Calculated properties

InGaO3 (R3c); DFT (PBE); atomic volume 11.5 Å^3/atom [measured: InGaO3 (P63/mmc): volume 11.42 Å³/atom (diffraction)]
10H-silicon carbide (P3m1), at p = 5 GPa; Tersoff (force field); atomic volume 9.9 Å^3/atom [measured: SiC (P3m1) at ambient pressure: volume 10.34 Å³/atom (diffraction)]
Ni6S2Sb (I4mm); PET-OMat-S (machine-learned potential); lowest zone-center optical phonon frequency (negative if imaginary) -72.04 cm^-1
BeCd3S3Se (P3m1); PET-MAD-S 1.6 (machine-learned potential); formation enthalpy -0.77 eV/atom
rock-salt LaN (Fm-3m), +1.2% uniaxial strain along [001]; DFT (PBEsol); energy relative to the unstrained structure 1.120 meV per atom; σ (uniaxial, tension positive) 1.941 GPa
ordered WS1.5Se0.5 (P3m1), +2% uniaxial strain parallel to [11-20]; GFN1-xTB (tight binding); conduction-band effective mass 0.58 m₀
WC-type molybdenum phosphide; DFT (PBEsol); atomic volume 14.1 Å^3/atom [measured: volume 14.35 Å³/atom (diffraction)]
Al2BN4Sc (P3m1); rev-vdW-DF2; atomic volume 8.5 Å^3/atom
CaO5Ti2 (Pmmn), at p = 15 GPa; rigid-ion Morse (force field) (remark: doubtful: it relaxed to a cell whose proportions differ from the given one's by over 8%); atomic volume 10.5 Å^3/atom
Al3As2InP2 (Pm), (001)-plane biaxial strain: +0.8%; PBE+D3(BJ); conduction-band effective mass 0.33 m₀
γ′-Co3Nb, at p = 7.5 GPa; DFT (r2SCAN); atomic volume 11.5 Å^3/atom
CrMoN2 (P3m1); SevenNet-0 (machine-learned potential); elastic stiffness coefficient c44 33.87 GPa; Poisson's ratio νH in the Hill approximation 0.401; vL (polycrystal) 7.283 km s⁻¹; isotropic aggregate VS 2.958 km s⁻¹; θD^el 467.1 K
C3Si7 (R3m), (0001)-plane biaxial strain: +0.75%; DFT (PBE); cell length c 43.92 Å; mass density 2.832 g cm⁻³; mean NN distance 1.992 Å; smallest first-neighbour distance of carbon 1.897 Å; largest C–ligand distance in the first coordination shell 1.984 Å; strain along the (0001) plane normal -0.389 %
In2GaAlO4 (P-31m), -1.5% biaxial strain in the (0001) plane; PET-OMAD-S (machine-learned potential); energy relative to the unstrained structure 6.615 meV per atom; mean biaxial stress (tension positive) -5.969 GPa
GeN4SiSn (Pm), applied [010]–[001] shear of +5.4%; DFT (PBE); mean NN distance 1.817 Å; smallest first-neighbour distance of silicon 1.716 Å; largest Si–ligand distance in the first coordination shell 1.827 Å
Zr4Mo2BN (P-3m1); RPBE; DOS within ~0.2 eV of EF 0.881 states/eV per atom
HfSSe (P3m1); DFT (LDA); formation enthalpy -1.60 eV/atom
cobalt monosilicide (CoSi) (P6_3/mmc); DFT (PBE); DOS at the Fermi level 0.847 states/eV per atom; avg. Fermi velocity vF 3.478 10⁵ m/s
Al3C3La (P6_3/mmc), at p = 6 GPa; PET-OMat-S (machine-learned potential); atomic volume 13.1 Å^3/atom
WP (Fm-3m); WC; DOS within ~0.2 eV of EF 1.063 states/eV per atom; avg. Fermi velocity vF 5.233 10⁵ m/s
ordered Mg0.4Zn0.6O (Imm2), ε_biax = +1% in the (001) plane, all other strains zero; DFT (PBEsol); theoretical energy gap 1.32 eV [measured: Mg0.4Zn0.6O (alloy, wurtzite, P63mc): optical gap 4.35 eV (film, 298 K, approximate, excitonic absorption edge, barrier layers, optical transmittance)]
Mo2S6W (Cm), (001)-plane biaxial strain: +3%; PBE+D3(BJ); unit cell dimension a 5.628 Å; b 9.748 Å; cell length c 6.195 Å; mass density 5.824 g cm⁻³; mean NN distance 2.421 Å; smallest first-neighbour distance of tungsten 2.419 Å
Co3Fe3Pt2 (Pmmm), +1.5% uniaxial strain parallel to [100]; DFT (PBEsol); largest Pt–ligand distance in the first coordination shell 2.599 Å
Mo2S3Se (P-3m1); PBE+D3(BJ); mass density 5.693 g cm⁻³; mean NN distance 2.422 Å; unit cell dimension a 3.179 Å; cell length c 24.47 Å